Formula & Symmetry & Theory & Remark & Result & experiment \\
\hline
Cu$_7$Al & Fm-3m & r2SCAN meta-GGA & - & average volume per atom 12 Å^3/atom & - \\
Be2SiSe4 & I-4 & r2SCAN meta-GGA & - & static k value 8 & - \\
IrPS & Pmn21 & r2SCAN meta-GGA & - & density ρ 9.04 g/cm³; formation energy ΔE$_{cp}$ relative to the most competing phases 36 meV/atom; E$_{coh}$ 5.34 eV per atom & IrPS (pyrite type): density = 9.4 g/cm³ (298 K, X-ray density) \\
TlBiS$_2$ & R-3m & r2SCAN meta-GGA & - & calculated minimum direct band gap 0.72 eV & band gap = 0.4 eV \\
LiCuZnS$_2$ & P3m1 & r2SCAN, of the electrons alone & - & refractive index (RI) 2.489; double refraction 0.168 & - \\
CaHgOBr2 & P21/m & r2SCAN meta-GGA & - & r2SCAN-calculated ε$_{inf}$ 3.82 & - \\
Pt$_2$CuZn & Fm-3m & DFT (PBEsol) & - & magnetic moment 0.0 μ_B/atom & - \\
RbLa$_2$F$_7$ & P6$_3$/mmc & r2SCAN meta-GGA & - & calculated bandgap energy 7.2 eV & - \\
IrHg$_4$ & Im-3m & anisotropic Eliashberg theory in r2SCAN & - & T$_c$ (anisotropic Eliashberg, r2SCAN) 0.7 K & - \\
AcPdGe$_2$Si & I4mm & DFT (PBEsol) & - & formation energy -0.8 eV per atom & - \\
Ba$_3$CaIr$_2$O$_9$ & P-3m1 & r2SCAN, from the optical spectrum & - & free-carrier plasma energy 1.90 eV & - \\
Li$_2$PdSn & Fm-3m & r2SCAN, from the optical spectrum & - & free-carrier plasma energy 7.62 eV & - \\
brannerite-type ThTi$_2$O$_6$ & - & HSE06 hybrid DFT & without LO-TO splitting & highest optical phonon frequency at Γ 778 cm-1 & highest zone-centre phonon = 765 cm⁻¹ (brannerite (monoclinic), ceramic, Raman spectroscopy) \\
CsRhGe & P4/nmm & r2SCAN+rVV10 & - & formation energy -0.4 eV per atom & - \\
ZrBeP$_2$ & P3m1 & HSE06 hybrid DFT & - & calculated bandgap energy 0.0 eV & - \\
MgSnN2 & Pmc21 & HSE06 hybrid DFT & - & magnetic moment 0.0 μ_B/atom & - \\
LuCuGe & P6$_3$mc & PBEsol, Reuss's bound at 300 K & - & bulk modulus in the Reuss approximation at 300 K calculated with the PBEsol functional 99.4 GPa & - \\
Bi$_2$Br$_3$Cl$_3$ & P-3 & G0W0 with the Bethe-Salpeter equation (from r2SCAN) & - & calculated G0W0+BSE optical gap 4.23 eV; G0W0-BSE energy of the first direct exciton 4.26 eV; calculated binding energy of the exciton associated with the optical gap 0.53 eV & - \\
Li2GeS2 & P21/m & r2SCAN meta-GGA & - & density ρ 2.51 g/cm³; formation energy ΔE$_{cp}$ relative to the most competing phases 39 meV/atom; E$_{coh}$ 3.64 eV per atom & - \\
Na2ZnSe2 & Ibam & r2SCAN+rVV10, with polar phonons by Feynman's polaron & - & Fröhlich polaron mass for electrons 0.261 m_0 & - \\
Ti$_3$CdB$_4$ & P-6m2 & r2SCAN meta-GGA & - & average volume per atom 11 Å^3/atom & - \\
Na5PbSb & R3m & r2SCAN meta-GGA & - & calculated bandgap energy 0.0 eV & - \\
Ir$_3$Pt$_2$Be$_3$ & P4/mmm & r2SCAN meta-GGA & the magnetic order is undecided & maximum on-site magnetic moment 0.36 μ_B; μ$_{0M}$ 0.08 T; Fermi-level spin polarization magnitude 37 %; magnetic energy difference ΔE = E$_{other}$ − E$_{FM}$ (lowest-energy other order) 1 meV per magnetic atom & - \\
PdPt$_2$S$_6$ & P3m1 & r2SCAN+rVV10 & - & average volume per atom 19 Å^3/atom & - \\